Calculated properties

HSE06 run on (100)-oriented VNb₂HfC₄ surface (I4/mmm), slab thickness = 4.4 Å finished: calculated band-gap energy = 0.00 eV
mBEEF run on Pt8In (I4/mmm), (001) surface, 3.9 Å film finished: calculated band-gap energy = 0.00 eV
HSE06 run on SrNi2F6 (P-31m), (11-20) surface, 7.8 Å film finished: calculated band-gap energy = 5.43 eV
HSE06 run on PuSi (Pnma) finished: calculated band-gap energy = 0.00 eV
rSCAN run on AlGa₂As₃ (C2) finished: calculated band-gap energy = 1.37 eV
sX-LDA run on (100)-oriented CeSr₂O₄ surface (Pbam), slab thickness = 12.1 Å finished: calculated band-gap energy = 3.22 eV
r2SCAN run on Pt4NiCu4 (I4/mmm), (001) surface, 3.7 Å film finished: calculated band-gap energy = 0.00 eV
r2SCAN+rVV10 run on (110)-oriented Pb₆S₅Te surface (P2/m), slab thickness = 7.3 Å finished: calculated band-gap energy = 1.30 eV
HISS+SOC run on (001)-oriented TiBaO₃ surface (C2/c), slab thickness = 11.9 Å finished: calculated band-gap energy = 6.04 eV; vs experiment: bulk TiBaO3 (P4mm): band gap 3.2 eV
HSE06 run on PbCdHg2Se4 (I-42m) finished: calculated band-gap energy = 1.24 eV
HSE06 run on ZrAg₂Sr₂S₅ (C2/m) finished: calculated band-gap energy = 1.24 eV
r2SCAN run on (110)-oriented Zn₄Au₅Hf surface (P4/mmm), slab thickness = 6.6 Å finished: calculated band-gap energy = 0.00 eV
r2SCAN run on SrY4Se5 (C2/m) finished: calculated band-gap energy = 0.00 eV
HISS run on (010)-oriented Mn₂La₂CGe₂ surface (C2/m), slab thickness = 6.1 Å finished: calculated band-gap energy = 0.00 eV
HISS run on Au3Sn2Sb, (110) film, about 13 Å thick (on the ordered crystal's own axes), with Si for the outermost Sn finished: calculated band-gap energy = 0.00 eV
HSE06 run on (100)-oriented Ce₂LiO₃H surface (Immm), slab thickness = 6.9 Å (remark: doubtful) finished: calculated band-gap energy = 0.36 eV
r2SCAN+rVV10 run on (100)-oriented HgTl₂SiSe₄ surface (I4̄2m), slab thickness = 11.9 Å finished: calculated band-gap energy = 1.30 eV
r2SCAN run on TaNb₂VO₈ (Imm2) (remark: not the ground state) finished: calculated band-gap energy = 0.00 eV
HSE06 run on (100)-oriented CuRhScSi₂ surface (I4̄m2), slab thickness = 3.8 Å finished: calculated band-gap energy = 0.00 eV
HSE06 run on (100)-oriented NiCuO₂ surface (C2/m), slab thickness = 12.1 Å (remark: doubtful) finished: calculated band-gap energy = 2.70 eV; vs experiment: NiCuO2 (phase not stated): band gap 2.4 eV (sol-gel film on p-Si)
r2SCAN run on Ti5IrGa2 (I4/mmm), (100) surface, 11.3 Å film finished: calculated band-gap energy = 0.00 eV
HLE16 run on (010)-oriented BiAgBaTe₃ surface (P2₁/m), slab thickness = 9.0 Å finished: calculated band-gap energy = 1.62 eV
PBEsol+DMFT run on NiPt (P3m1), (11-20) surface, 4.0 Å film finished: calculated band-gap energy = 0.00 eV; vs experiment: bulk Pt0.5Ni0.5 (alloy, disordered fcc, Fm-3m): band gap 0 eV (a metal, no gap)
HSE06 run on (110)-oriented FeCrSi surface (F4̄3m), slab thickness = 13.1 Å finished: calculated band-gap energy = 0.00 eV